DFT results

formula  space group  system  functional  remark  result  measured
monoclinic In5AlAs2Sb4  Pm, no. 6  hafnium dopant on an indium site (Hf_In) (site 1 of 5), 1/10 substitution  HSE06 hybrid DFT  -  theoretical widest gap near the Fermi level 0.540 eV; theoretical gap between filled and empty levels 0.000 eV  -
Mo4S2Se5Te  Pm  -  GFN1-xTB (tight binding)  doubtful: it relaxed to a cell whose proportions differ from the given one's by over 8%  theoretical widest gap near the Fermi level 0.893 eV; theoretical gap between filled and empty levels 0.893 eV  -
monoclinic Ba5B4O10F2  C2/c, no. 15  -  v2-sregTM  -  theoretical widest gap near the Fermi level 4.671 eV; theoretical gap between filled and empty levels 4.671 eV  -
rhombohedral Sc2PbHfO6  R3, no. 146  manganese dopant on a scandium site (Mn_Sc) (site 2 of 2), 1/8 substitution  DD-RSH-CAM  -  theoretical widest gap near the Fermi level 3.368 eV; theoretical gap between filled and empty levels 0.000 eV; net spin moment of the cell 4 μB; largest spin moment on one atom 3.958 μB  -
tetragonal Ga2NP  P-4m2, no. 115  arsenic dopant on a nitrogen site (As_N), 1/8 substitution  mTASK  -  theoretical widest gap near the Fermi level 1.414 eV; theoretical gap between filled and empty levels 1.414 eV  -
monoclinic Mg4CdZnS6  P2/m, no. 10  silver dopant on a cadmium site (Ag_Cd), 1/4 substitution  TM  -  theoretical widest gap near the Fermi level 1.073 eV; theoretical gap between filled and empty levels 0.040 eV  -
TlI-type TlBr  -  neutral missing thallium atom (v_Tl), 24-atom host supercell  DFT-LDA  -  theoretical widest gap near the Fermi level 1.942 eV; theoretical gap between filled and empty levels 0.000 eV  undoped TlBr (Pm-3m): band gap = 2.68 eV
rhombohedral ZnIn2TiO6  R3, no. 146  -  DD-RSH-CAM  -  theoretical widest gap near the Fermi level 5.169 eV; theoretical gap between filled and empty levels 5.169 eV  -
orthorhombic KHS  Cmcm, no. 63  -  HSE12s  -  theoretical widest gap near the Fermi level 4.299 eV; theoretical gap between filled and empty levels 4.299 eV  -
beta-Ge3N4  P63/m  As substituting for N (site 2 of 2), 1 in 24  r2SCAN meta-GGA  -  theoretical widest gap near the Fermi level 1.063 eV; theoretical gap between filled and empty levels 0.999 eV  -
fergusonite LuNbO4  C2/c  Sr substituting for Lu, 1 in 4  HSE06 hybrid DFT  -  theoretical widest gap near the Fermi level 4.941 eV; theoretical gap between filled and empty levels 0.000 eV; net spin moment of the cell 1 μB; largest spin moment on one atom 0.166 μB  -
Sc6TeO12  R-3  -  HSE06 hybrid DFT  -  theoretical widest gap near the Fermi level 5.571 eV; theoretical gap between filled and empty levels 5.571 eV  -
trigonal GaAlB2N4  P3m1, no. 156  germanium dopant on a gallium site (Ge_Ga) (site 1 of 2), doped with 25% germanium  HSE06 hybrid DFT  doubtful: the cell isn't fully relaxed  theoretical widest gap near the Fermi level 0.702 eV; theoretical gap between filled and empty levels 0.649 eV; net spin moment of the cell 1 μB; largest spin moment on one atom 0.206 μB  -
trigonal TlSnGaF6  P3, no. 143  lead dopant on a tin site (Pb_Sn), 1/6 substitution  DFT-LDA  -  theoretical widest gap near the Fermi level 4.112 eV; theoretical gap between filled and empty levels 4.112 eV  -
tetragonal Cd6S5Se  P-4m2, no. 115  -  r2SCAN meta-GGA  -  theoretical widest gap near the Fermi level 1.380 eV; theoretical gap between filled and empty levels 1.380 eV  -
orthorhombic K2NaFeO3  Cmme, no. 67  bromine dopant on an oxygen site (Br_O) (next to 1 Fe), 1/12 substitution  DD-PBE0  -  theoretical widest gap near the Fermi level 3.135 eV; theoretical gap between filled and empty levels 3.135 eV; net spin moment of the cell 1 μB; largest spin moment on one atom 3.865 μB  -
rhombohedral Cd3ZnSTe3  R3m, no. 160  neutral cadmium on the zinc site (Cd_Zn), 32-atom host supercell  HSE06 hybrid DFT  -  theoretical widest gap near the Fermi level 1.147 eV; theoretical gap between filled and empty levels 1.147 eV  -
trigonal HfPtS2Se2  P-3m1, no. 164  neutral hafnium on the platinum site (Hf_Pt), 24-atom host supercell  evGW0@r2SCAN  -  theoretical widest gap near the Fermi level 1.179 eV; theoretical gap between filled and empty levels 1.179 eV  -
trigonal CsKSeF6  P312, no. 149  neutral potassium self-interstitial (K_i), 27-atom host supercell  DSH  -  theoretical widest gap near the Fermi level 4.902 eV; theoretical gap between filled and empty levels 0.000 eV; net spin moment of the cell 1 μB; largest spin moment on one atom 0.202 μB  -
rhombohedral Mo2S2SeTe  R3m, no. 160  -  optB88-vdW  -  theoretical widest gap near the Fermi level 0.517 eV; theoretical gap between filled and empty levels 0.517 eV  -
rock-salt KCl  Fm-3m  -  HSE06 hybrid DFT  -  theoretical widest gap near the Fermi level 6.430 eV; theoretical gap between filled and empty levels 6.430 eV  band gap = 8.7 eV
AgGa2S3I  P1  -  GW (G0W0@r2SCAN)  -  theoretical widest gap near the Fermi level 2.430 eV; theoretical gap between filled and empty levels 2.430 eV  -
orthorhombic Ga3NAs2  Pmm2, no. 25  neutral arsenic on the gallium site (As_Ga) (site 1 of 4), 24-atom host supercell  HSE06 hybrid DFT  -  theoretical widest gap near the Fermi level 0.273 eV; theoretical gap between filled and empty levels 0.273 eV  -
stannite Cu2CdSnS4  -  platinum dopant on a tin site (Pt_Sn), 1/5 substitution  HSE06 hybrid DFT  -  theoretical widest gap near the Fermi level 0.344 eV; theoretical gap between filled and empty levels 0.344 eV  undoped Cu2CdSnS4 (tetragonal, I-42m): band gap = 1.4 eV
tetragonal Pb5Se4Te  I4/mmm, no. 139  neutral helium interstitial defect (He_i), 30-atom host supercell  HSE06 hybrid DFT  -  theoretical widest gap near the Fermi level 0.698 eV; theoretical gap between filled and empty levels 0.698 eV  -
orthorhombic Cd3S2Te  Fdd2, no. 43  -  HSE06 hybrid DFT  -  theoretical widest gap near the Fermi level 1.641 eV; theoretical gap between filled and empty levels 1.641 eV  -
rhombohedral Zn3Al2O6  R3m, no. 160  neutral missing zinc atom (v_Zn) (site 1 of 3), 44-atom host supercell  HSE06 hybrid DFT  -  theoretical widest gap near the Fermi level 2.697 eV; theoretical gap between filled and empty levels 0.586 eV; net spin moment of the cell 2 μB; largest spin moment on one atom 0.576 μB  -
monoclinic Ag3PtF7  Cm, no. 8  -  HSE06 hybrid DFT  -  theoretical widest gap near the Fermi level 2.792 eV; theoretical gap between filled and empty levels 2.792 eV  -
rhombohedral BaFe2B2O7  R32, no. 155  -  HISS  not the ground state  theoretical widest gap near the Fermi level 4.848 eV; theoretical gap between filled and empty levels 4.848 eV; largest spin moment on one atom 4.036 μB  -
TeOSe  P21/m  P substituting for Se, 1 in 8  HSE06+D3(BJ)  doubtful  theoretical widest gap near the Fermi level 0.999 eV  -
hexagonal SrAl2O4  P6_3, no. 173  fluorine dopant on an oxygen site (F_O) (site 2 of 4), 1/24 substitution  HSE06 hybrid DFT  -  theoretical widest gap near the Fermi level 5.352 eV; theoretical gap between filled and empty levels 0.000 eV  undoped SrAl2O4 (P21): optical gap = 6.5 eV (onset of fundamental absorption in VUV spectra)
triclinic Pb3CdSn2S6  P-1, no. 2  neutral missing sulfur atom (v_S) (next to 4 Pb and 2 Sn), 36-atom host supercell  HSE06 hybrid DFT  -  theoretical widest gap near the Fermi level 0.459 eV; theoretical gap between filled and empty levels 0.459 eV  -